DFT results

tetragonal KAlSiO4 (I-4, no. 82), (110) in-plane biaxial strain of +3.6%
functional: r2SCAN
remark: without LO-TO splitting
top zone-centre optical mode: 1025 cm⁻¹

LaNiGe2Sn (I4mm)
functional: HSE06
remark: without LO-TO splitting
top zone-centre optical mode: 229 cm⁻¹

tetragonal CuAlSnSe4 (I-4, no. 82)
functional: HSE06
remark: without LO-TO splitting
top zone-centre optical mode: 351 cm⁻¹

orthorhombic Sc3As2Se (Immm, no. 71)
functional: HSE06
remark: without LO-TO splitting
top zone-centre optical mode: 261 cm⁻¹

trigonal TiSi5C6 (P3m1, no. 156)
functional: r2SCAN
remark: without LO-TO splitting
top zone-centre optical mode: 922 cm⁻¹

trigonal In5AlAs2Sb4 (P3m1, no. 156), (0001) in-plane biaxial strain of -2%
functional: MACE-MPA-0 (machine-learned potential)
remark: without LO-TO splitting
top zone-centre optical mode: 308 cm⁻¹

2H-MoTe2, -1% uniaxial strain parallel to [0001]
functional: rVV10
remark: without LO-TO splitting
top zone-centre optical mode: 274 cm⁻¹
expt.: unstrained MoTe2 (P63/mmc): highest zone-centre phonon 290 cm⁻¹ (micro-Raman)

tetragonal ScZrGa (I4mm, no. 107)
functional: r2SCAN
remark: without LO-TO splitting
top zone-centre optical mode: 232 cm⁻¹

cubic Sr3BiBr3 (Pm-3m, no. 221)
functional: PET-MAD-S 1.6 (machine-learned potential)
remark: without LO-TO splitting
top zone-centre optical mode: 153 cm⁻¹

white tin (Sn), +1.5% uniaxial strain parallel to [100]
functional: optB88-vdW
remark: without LO-TO splitting
top zone-centre optical mode: 118 cm⁻¹
expt.: Sn (β-Sn, I41/amd): highest zone-centre phonon 126.6 cm⁻¹ (Γ5 mode, zero-pressure value of fit to pressure data, Raman spectroscopy)

chalcopyrite CuGaSe2, under 0.5 GPa pressure
functional: r2SCAN
remark: without LO-TO splitting
top zone-centre optical mode: 251 cm⁻¹
expt.: CuGaSe2 (chalcopyrite, I-42d) at ambient pressure: highest zone-centre phonon 273 cm⁻¹ (single crystal, E mode, Raman)

tetragonal LaCoAl5 (P4/mmm, no. 123)
functional: r2SCAN
remark: without LO-TO splitting
top zone-centre optical mode: 390 cm⁻¹

hexagonal Sr2PdAgP2 (P-6m2, no. 187)
functional: PBEsol
remark: without LO-TO splitting
top zone-centre optical mode: 298 cm⁻¹

MoCo (P4/mmm), -2% biaxial strain in the (001) plane
functional: HSE06
remark: without LO-TO splitting
top zone-centre optical mode: 259 cm⁻¹

hexagonal Y3CuGa2Al3 (P-62m, no. 189)
functional: PET-OMAD-S (machine-learned potential)
remark: without LO-TO splitting
top zone-centre optical mode: 294 cm⁻¹

CaFe2O4-type SrIn2O4, (001) in-plane biaxial strain of +1.6%
functional: PBEsol
remark: without LO-TO splitting
top zone-centre optical mode: 587 cm⁻¹

tetragonal La2YGe (P4/mmm, no. 123)
functional: PBEsol
remark: without LO-TO splitting
top zone-centre optical mode: 170 cm⁻¹

hexagonal Mo4SnGeC2 (P-6m2, no. 187)
functional: PBEsol
remark: without LO-TO splitting
top zone-centre optical mode: 616 cm⁻¹

double perovskite Sr2AlTaO6, uniaxial ε_[001] = +2.4%, ε_⊥ = 0
functional: LDA
remark: without LO-TO splitting
top zone-centre optical mode: 858 cm⁻¹

monoclinic BaSrPtCl (P2_1/m, no. 11)
functional: PBEsol
remark: without LO-TO splitting
top zone-centre optical mode: 137 cm⁻¹

KF2 (R-3m)
functional: r2SCAN
remark: without LO-TO splitting
top zone-centre optical mode: 548 cm⁻¹

rhombohedral CaVSb2 (R3m, no. 160)
functional: MACE-MPA-0 (machine-learned potential)
remark: doubtful: it relaxed to a cell whose proportions differ from the given one's by over 8%; without LO-TO splitting
top zone-centre optical mode: 171 cm⁻¹

monoclinic ordered MgBr0.5I1.5 (Pm, no. 6), +3% uniaxial strain parallel to [010]
functional: rVV10
remark: without LO-TO splitting
top zone-centre optical mode: 254 cm⁻¹

Sc2Zn2Sn (Cmmm)
functional: PBEsol
remark: without LO-TO splitting
top zone-centre optical mode: 254 cm⁻¹